Simulation summary

Calculations on AgCuCoSn (#216) with DFT-LDA yield a formation energy of 0.2 eV/atom.
With DFT (PBEsol), we obtain for LuAgAs4O12 (P-1) a formation energy of -1.4 eV/atom.
With DFT (PBE), we obtain for CdCo2O3 (#12) a formation energy of -0.7 eV/atom.
With r2SCAN meta-GGA, we obtain for Al4NP2As (#160) (remark: doubtful: it includes the strain energy of another functional's geometry) a formation energy of -0.7 eV/atom.
With SevenNet-l3i5 (machine-learned potential), we obtain for Ba2PbSnO6 (#123) a formation energy of -1.9 eV/atom.
Calculations on Sr2TiPbO6 (#123) with SCAN (remark: doubtful: it includes the strain energy of another functional's geometry) yield a formation energy of -2.6 eV/atom.
With SevenNet-0 (machine-learned potential), we obtain for ScAl3N4 (P3m1) a formation energy of -1.5 eV/atom.
With SevenNet-0 (machine-learned potential), we obtain for RhCoAl2 (P4/mmm) a formation energy of -0.9 eV/atom.
Calculations on TaNbCN (#6) with DFT-LDA (remark: doubtful: it includes the strain energy of another functional's geometry) yield a formation energy of -0.5 eV/atom.
With DFT-LDA, we obtain for InAl3B2N6 (#156) a formation energy of -1.0 eV/atom.
With WC, we obtain for TaNbN2 (P3m1) (remark: doubtful: it includes the strain energy of another functional's geometry) a formation energy of -1.1 eV/atom.
Calculations on CoFe (#74) with PET-OMat-S (machine-learned potential) yield a formation energy of 0.0 eV/atom.
With DFT-LDA, we obtain for PtSSe (#156) a formation energy of -0.5 eV/atom.
With DFT (PBEsol), we obtain for La8N4S3Se3 (Pm) a formation energy of -1.9 eV/atom.
With r2SCAN+D3(BJ), we obtain for TaNbW2Se8 (#25) a formation energy of -0.8 eV/atom.
With SCAN, we obtain for HfSnS2Se2 (#6) (remark: doubtful: it includes the strain energy of another functional's geometry) a formation energy of -1.0 eV/atom.
With PBE+D4, we obtain for In4P2AsSb (#115) a formation energy of -0.1 eV/atom.
With DFT (PBEsol), we obtain for HfZr2Ti2N5 (#166) a formation energy of -1.9 eV/atom.
Calculations on Sn2NF4Br (#47) with DFT (PBEsol) yield a formation energy of -1.1 eV/atom.
Calculations on GaP (R-3m) with DFT (PBEsol) yield a formation energy of -0.3 eV/atom. When GaP (F-43m) is measured, the formation enthalpy is -103.2 kJ/mol (298 K, tin solution calorimetry).
Calculations on Rh4SiAs (#166) with PET-OMat-S (machine-learned potential) yield a formation energy of -0.6 eV/atom.
Calculations on ordered Sn0.625Ge0.375O (#99) (P4mm chemical order, 50% hetero-pairs) with vdW-DF-cx (remark: doubtful: it includes the strain energy of another functional's geometry) yield a formation energy of -1.3 eV/atom.
Calculations on double perovskite ScBa2TaO6 (Fm-3m) (P4/mmm order with 100% unlike pairs) with r2SCAN+rVV10 (remark: doubtful: it includes the strain energy of another functional's geometry) yield a formation energy of -3.6 eV/atom.
With r2SCAN meta-GGA, we obtain for YBi2 (Cmcm) a formation energy of -0.6 eV/atom.